DFT results

DFT-PBEsol run on beta-Ge3N4 (P63/m), Se substituting for N (site 1 of 2), 1 in 16 finished: length of lattice vector a = 8.280 Å, lattice parameter c = 3.146 Å, average nearest-neighbor distance at the 3-coordinate dopant site = 2.354 Å, per-atom volume change ΔV/V0 = 6.280 %
DFT-PBE run on Bi3SbTe6, point defect Mn_Bi (site 1 of 3) in a sheet, 1 in every 6 substituted finished: length of lattice vector a = 4.348 Å, b = 7.527 Å, thickness between the outermost atoms = 7.578 Å, average nearest-neighbor distance at the 6-coordinate dopant site = 2.855 Å, relative variation of the area per atom = -2.351 %
PBE+D3(BJ) run on SnSSe (Cm) finished: length of lattice vector a = 22.74 Å, b = 3.751 Å, lattice parameter c = 8.802 Å, density ρ = 5.295 g cm⁻³, average nearest-neighbor distance = 2.627 Å, conventional unit cell angle β = 106.3 degrees
DFT-r2SCAN run on Mg2Sn3O8 (P63mc), point defect Bi_Mg (4-fold site), 1 in every 4 substituted finished: length of lattice vector a = 6.427 Å, lattice parameter c = 9.345 Å, average nearest-neighbor distance at the 4-coordinate dopant site = 2.261 Å, per-atom volume change ΔV/V0 = 6.051 %
DFT-PBE run on SiC (I-4m2), at a (001) biaxial strain of +0.5% finished: length of lattice vector a = 3.112 Å, lattice parameter c = 4.365 Å
PBE+D3(BJ) run on LaYGeI2 (R3m) finished: length of lattice vector a = 4.308 Å, lattice parameter c = 31.73 Å, density ρ = 5.413 g cm⁻³, average nearest-neighbor distance = 3.056 Å, average interlayer spacing = 10.58 Å
DFT-PBE run on Ba2TiRuO6 (P4/mmm), point defect Nb_Ti, 1 in every 4 substituted finished: length of lattice vector a = 4.030 Å, lattice parameter c = 8.092 Å, average nearest-neighbor distance at the 6-coordinate dopant site = 2.003 Å, per-atom volume change ΔV/V0 = 1.284 %
DFT-PBE run on NiPS (P213), Se substituting for S, 1 in 8 finished: length of lattice vector a = 5.575 Å, average nearest-neighbor distance at the 4-coordinate dopant site = 2.380 Å, per-atom volume change ΔV/V0 = 1.286 %
DFT-PBE run on InAlZnO4 (R3m) finished: length of lattice vector a = 3.294 Å, lattice parameter c = 25.96 Å
DFT-r2SCAN run on tetragonal LiInO2 finished: length of lattice vector a = 4.333 Å, lattice parameter c = 9.292 Å, density ρ = 5.854 g cm⁻³, average nearest-neighbor distance = 2.171 Å, min. internuclear distance = 2.171 Å [experiment: a = 4.316, c = 9.347 Å (tetragonal, α-LiFeO2 type, X-ray diffraction)]
PBE+D3(BJ) run on francisite (Cu3BiSe2O8Cl) finished: length of lattice vector a = 6.373 Å, b = 9.712 Å, lattice parameter c = 7.214 Å [experiment: a = 6.354, b = 9.63, c = 7.22 Å (diffraction, on the paper's own axes)]
DFT-PBEsol run on SnSi2Ge3 (I-4m2), point defect C_Ge (next to 4 Si), with 16.7% carbon finished: length of lattice vector a = 3.902 Å, lattice parameter c = 16.57 Å, average nearest-neighbor distance at the 4-coordinate dopant site = 1.997 Å, per-atom volume change ΔV/V0 = -10.82 %
DFT-PBEsol run on NbSi2C3 (I-4m2) finished: length of lattice vector a = 3.160 Å, lattice parameter c = 13.92 Å
DFT-r2SCAN run on Li2CuMoWO8 (P1) finished: length of lattice vector a = 4.989 Å, b = 5.466 Å, lattice parameter c = 5.878 Å
DFT-r2SCAN run on BaPtSb (P-6m2), point defect Ga_Sb, 1 in every 8 substituted finished: length of lattice vector a = 4.547 Å, lattice parameter c = 4.938 Å, average nearest-neighbor distance at the 3-coordinate dopant site = 2.468 Å, per-atom volume change ΔV/V0 = -1.216 %
DFT-PBEsol run on ScAu2 (I4/mmm), point defect Mg_Sc, 1 in every 9 substituted finished: length of lattice vector a = 3.499 Å, lattice parameter c = 8.691 Å, average nearest-neighbor distance at the 10-coordinate dopant site = 2.870 Å, per-atom volume change ΔV/V0 = -0.251 %